First-principles data

Q: What does DFT (PBE) give for GeHf<sub>5</sub>N<sub>8</sub> in #82 (-2.25% biaxial strain parallel to (001))?
A: The mean atomic volume is 14.8 Å^3/atom.

Task: estimate the rev-vdW-DF2 result for Ni<sub>2</sub>OSBr<sub>2</sub> in #25 (pressurized to 3 GPa).
Answer: net magnetic moment μ 0.07 μB/atom

Q: What does DFT (PBE) give for CsSrI<sub>3</sub> in #221 (remark: doubtful)?
A: The directionally averaged hole effective mass (harmonic mean) is 1.317 m₀.

Q: What does DFT (r2SCAN) give for TiCo<sub>2</sub>Be in #225?
A: The K<sub>0</sub> is 208 GPa.

Q: What does SevenNet-l3i5 (machine-learned potential) give for an ultrathin sheet of MgAl<sub>2</sub>S<sub>4</sub>?
A: The average in-plane Young's modulus Y<sub>2D</sub> is 97.92 N/m.

Task: estimate the DFT (PBE) result for BaPbZr<sub>2</sub>O<sub>6</sub> in #25 (-1.5% biaxial strain parallel to (010)).
Answer: a 4.142 Å, b lattice parameter 8.484 Å, c lattice constant 4.184 Å, density 7.036 g/cm3, average nearest-neighbour interatomic distance 2.189 Å and minimum first-shell distance around Ba 2.896 Å

Task: estimate the DFT (r2SCAN) result for LiZn<sub>2</sub>Pt in #225.
Answer: mean atomic volume 13.8 Å^3/atom

Q: What does MACE-MPA-0 (machine-learned potential) give for MgRh<sub>4</sub>O<sub>8</sub> in #160?
A: The Voigt–Reuss–Hill shear modulus is 28.47 GPa, the modulus of elasticity (Hill average) is 78.82 GPa, the stiffness matrix element C11 is 174.3 GPa, the stiffness matrix element C12 is 108.3 GPa, the stiffness matrix element C13 is 84.98 GPa and the stiffness matrix element C33 is 135.1 GPa.

Task: estimate the PET-MAD-S 1.6 (machine-learned potential) result for ferroelectric LiTaO<sub>3</sub> in #161.
Answer: mean atomic volume 10.5 Å^3/atom
Measurements on LiTaO3 (R3c) find a volume of 10.56 Å³/atom (diffraction).

Task: estimate the MACE-MPA-0 (machine-learned potential) result for monoclinic GeBiSbTe₄ in C2/m ((001) biaxial strain, ε = -0.8%).
Answer: total energy per atom referenced to zero strain 0.623 meV per atom and average of the two in-plane principal stresses (tension taken as positive) -0.404 GPa

Q: What does CHGNet 0.3.0 (machine-learned potential) give for wurtzite AlSb?
A: The mean atomic volume is 30.0 Å^3/atom.
Experiment gives AlSb (F-43m) a volume of 28.86 Å³/atom (diffraction).

Q: What does DFT (r2SCAN) give for ordered GeSe<sub>0.375</sub>Te<sub>0.625</sub> in #8 (+3% equibiaxial strain in (001), other strain components zero)?
A: The calculated direct band gap is 0.644 eV.

Q: What does DFT (PBEsol) give for MoNiSi<sub>2</sub> in #123?
A: The enthalpy of formation is -0.38 eV per atom.

Task: estimate the DFT (PBEsol) result for AuCu3-type ThSn<sub>3</sub> (-3% biaxial strain parallel to (001)).
Answer: mean atomic volume 25.2 Å^3/atom
In the lab, unstrained ThSn3 (Pm-3m) shows a volume of 26.31 Å³/atom (diffraction).

Q: What does MACE-MPA-0+D3(BJ) (machine-learned potential) give for ZrSiSe in P4/nmm (on the lattice of ZrSiTe)?
A: The K<sub>0</sub> is 40 GPa.
Experimentally, ZrSiSe (tetragonal P4/nmm) has a bulk modulus of 80 GPa (298 K, Birch-Murnaghan fit, B0' = 16, high-pressure synchrotron XRD).

Q: What does PET-OMAD-S (machine-learned potential) give for TiZr<sub>2</sub>TaSi<sub>4</sub> in #25 (remark: without LO-TO splitting)?
A: The maximum zone-center phonon frequency (no LO-TO splitting) is 382 cm^-1.

Q: What does DFT (PBEsol) give for IrNiSi in F-43m?
A: The density of states within about 0.2 eV of the Fermi energy is 0.812 states/eV per atom and the average band velocity magnitude at E<sub>F</sub> is 3.608 10⁵ m/s.

Task: estimate the DFT (PBE) result for wurtzite InN in #186 (+3% [0001] uniaxial strain, lateral dimensions fixed) (remark: without LO-TO splitting).
Answer: maximum zone-center phonon frequency (no LO-TO splitting) 514 cm^-1
When InN (F-43m) is measured, the highest zone-centre phonon is 457 cm⁻¹ (film, Raman scattering).

Q: What does PBE0@PBE give for ordered Sn<sub>0.25</sub>Si<sub>0.75</sub>C in #215 (-0.5% biaxial strain parallel to (111))?
A: The calculated direct band gap is 3.142 eV.

Q: What does DFT (PBE) give for Fe<sub>8</sub>Co<sub>5</sub>Pd<sub>3</sub> in #35 (-1.5% biaxial strain parallel to (001))?
A: The a is 5.440 Å, the b lattice parameter is 8.284 Å, the c lattice constant is 8.720 Å, the density is 8.963 g/cm3, the average nearest-neighbour interatomic distance is 2.442 Å and the minimum first-shell distance around Fe is 2.395 Å.

Q: What does DFT (PBEsol) give for ordered Ga<sub>0.5</sub>Al<sub>0.5</sub>P in #160 (+3.6% biaxial strain parallel to (0001))?
A: The lowest ω<sub>opt</sub>(Γ) (< 0 if imaginary) is 91.78 cm^-1.

Q: What does DFT (PBEsol) give for Sr<sub>3</sub>ZrSn<sub>2</sub>O<sub>9</sub> in #65 (+2% biaxial strain parallel to (010))?
A: The longest center-to-vertex distance in the Sr coordination polyhedron is 2.953 Å and the out-of-plane strain normal to (010) is -1.396 %.

Q: What does DFT (PBE) give for a sheet of PtPI (+2% biaxial strain in its plane)?
A: The total energy per atom referenced to zero strain is 7.167 meV per atom and the average in-plane stress (tensile positive) is 1.408 N/m.

Task: estimate the rSCAN result for CoInNi in #156.
Answer: mean atomic volume 14.6 Å^3/atom